DFT results

formula & symmetry & case & functional & result & experimental value \\
\hline
Co1 Ni2 Pt1 & C2/m & - & PET-OMat-S (machine-learned potential) & shear modulus (Hill average) 94.64 GPa; Young's modulus (Hill average) 241.4 GPa; Poisson's ratio (Hill average) 0.276; longitudinal speed of sound in a polycrystal 4.912 km/s; transverse speed of sound in a polycrystal 2.734 km/s; elastic Debye temperature 394.0 K & - \\
As2 Nb1 & C2/m & +0.5% uniaxial strain along [100] & GGA-PBEsol & volume 18 Å³/atom & unstrained As2 Nb1 (C2/m): volume = 18.01 Å³/atom (295 K, diffraction) \\